First-principles data

We ran PBEsol on KYSn2O6 in Amm2, #38 (started as Cm) and found that its heat of formation is -2.15 eV per atom.

When GdFe4As2 in P4_2/mnm, #136 is calculated with PBE+U, the heat of formation is -0.41 eV per atom.

We ran revPBE on ordered Zr0.5Ti0.5S2 in P2_12_12, #18 (remark: doubtful: it includes the strain energy of another functional's geometry) and found that its heat of formation is -1.21 eV per atom.

We ran SCAN on ordered PbGe0.75Sn0.25 in R3m, #160 (remark: doubtful: it includes the strain energy of another functional's geometry) and found that its heat of formation is 0.18 eV per atom.

We ran PBEsol on SrCaSn2O6 in Fm-3m, #225 and found that its heat of formation is -2.25 eV per atom.

We ran PBE on GeBi2Se2Te2 in Pmm2, #25 and found that its heat of formation is -0.13 eV per atom.

We ran PET-OMat-S (machine-learned potential) on TiAg in P4/nmm, #129 and found that its heat of formation is -0.05 eV per atom. Experiment gives it a formation enthalpy of -3.199 kJ/mol, or -0.01658 eV/atom (powder, direct synthesis calorimetry).

We ran PBEsol on Co3Pd in C2/m and found that its heat of formation is 0.07 eV per atom.

We ran MACE-MPA-0 (machine-learned potential) on PbPd3S4 in Pmmm and found that its heat of formation is -0.28 eV per atom.

When Sc2InAlO6 in R3, #146 is calculated with r²SCAN, the heat of formation is -3.19 eV per atom.

When RhIr5Al6 in P4/mmm, #123 is calculated with MACE-MPA-0 (machine-learned potential), the heat of formation is -0.98 eV per atom.

When In3AlN2P2 in P3m1 is calculated with PBEsol, the heat of formation is -0.13 eV per atom.

We ran PET-MAD-S 1.6 (machine-learned potential) on AgPbF6 in P-1, #2 and found that its heat of formation is -1.77 eV per atom.

We ran LAK on PdNi3Ge2Si2 in Pm, #6 (remark: doubtful: it includes the strain energy of another functional's geometry) and found that its heat of formation is -0.19 eV per atom.

When Al4TeSe2S in R3m, #160 is calculated with LDA (remark: doubtful: it includes the strain energy of another functional's geometry), the heat of formation is -0.62 eV per atom.

When Ca3VCAs2 in P-6m2, #187 is calculated with LDA (remark: doubtful: it includes the strain energy of another functional's geometry), the heat of formation is -0.28 eV per atom.